Simulation summary

Compound & Space group & System & experimental value & Functional & Volume [Å³ per atom] \\
\hline
ZnSiN2 & P3m1 & +2% biaxial strain in the (0001) plane & - & PBEsol+U & 10.5 \\
L12 ZrIr$_3$ & - & - & volume = 15.29 Å³/atom (diffraction) & optB88-vdW & 15.8 \\
strontium hydride & Fm$\bar{3}$m & - & SrH2 (Pnma): volume = 14.93 Å³/atom (293 K, diffraction) & PET-OMAD-S (machine-learned potential) & 16.1 \\
zinc-blende indium phosphide & - & +1% biaxial strain in the (111) plane & unstrained InP (F-43m): volume = 25.41 Å³/atom (diffraction) & GFN1-xTB (tight binding) & 27.0 \\
potassium bromide & Pm$\bar{3}$m & - & KBr (Fm-3m): volume = 35.69 Å³/atom (diffraction) & LDA & 28.1 \\
AlN & F-43m & - & AlN (P63mc): volume = 10.43 Å³/atom (diffraction) & LDA & 10.3 \\
HfRuPdSi$_2$ & I$\bar{4}$m2 & - & - & GGA-PBE & 15.6 \\
BaRh2 & Fd-3m & - & - & r²SCAN & 20.2 \\
alpha-tin & - & +2.25% biaxial strain in the (110) plane & unstrained Sn (Fd-3m): volume = 34.19 Å³/atom (diffraction) & GFN1-xTB (tight binding) & 35.2 \\
LiBaAs & P6$_3$/mmc & - & - & PET-OMAD-S (machine-learned potential) & 26.5 \\
Hf$_2$ZrC$_2$N & P$\bar{3}$m1 & - & - & PET-OMAD-S (machine-learned potential) & 12.1 \\
TiIrAl & I4mm & - & - & r²SCAN & 14.9 \\
pyrite-type platinum diarsenide & - & - & volume = 17.70 Å³/atom (diffraction) & GGA-PBEsol & 17.8 \\
3C-silicon carbide & F$\bar{4}$3m & - & volume = 10.35 Å³/atom (diffraction) & PET-OMAD-S (machine-learned potential) & 10.3 \\
Ruddlesden-Popper strontium orthotitanate & - & -1.5% uniaxial strain along [001] & unstrained Sr2TiO4 (I4/mmm): volume = 13.58 Å³/atom (diffraction) & rigid-ion Morse (force field) & 13.8 \\
TaP & P63/mmc & - & - & r²SCAN & 15.7 \\